First-principles data

As1 O6 Pb2 Sc1 in Imm2, #44
functional: MACE-MPA-0+D3(BJ) (machine-learned potential)
remark: doubtful
volume: 12.4 Å³ per atom

Cd1 Mn1 Se2 in C2/m, #12
functional: PET-OMat-S (machine-learned potential)
volume: 22.1 Å³ per atom

Ba1 O5 Ti2 in C2, #5, -1.2% biaxial strain in the (100) plane
functional: PET-OMat-S+D3(BJ) (machine-learned potential)
volume: 12.7 Å³ per atom
experiment: unstrained Ba1 O5 Ti2 (C2): volume 12.70 Å³/atom (293 K, diffraction)

Cd1 S1 in P63mc, #186
functional: r2SCAN meta-GGA
volume: 25.5 Å³ per atom
experiment: Cd1 S1 (F-43m): volume 24.81 Å³/atom (diffraction)

hcp Li in P63/mmc
functional: PET-OMat-S (machine-learned potential)
volume: 20.1 Å³ per atom
experiment: volume 21.34 Å³/atom (78 K, diffraction)

Co1 Rh1 in R-3m, #166, +1.5% biaxial strain in the (0001) plane
functional: CHGNet 0.3.0 (machine-learned potential)
volume: 12.9 Å³ per atom

Pb6 S3 Se1 Te2 in C2/m, #12, +0.8% uniaxial strain along [100]
functional: PET-OMAD-S (machine-learned potential)
volume: 28.7 Å³ per atom

ordered Si0.5Sn0.5 in Cm, #8, -1% biaxial strain in the (100) plane
functional: DFT (PBEsol)
volume: 26.4 Å³ per atom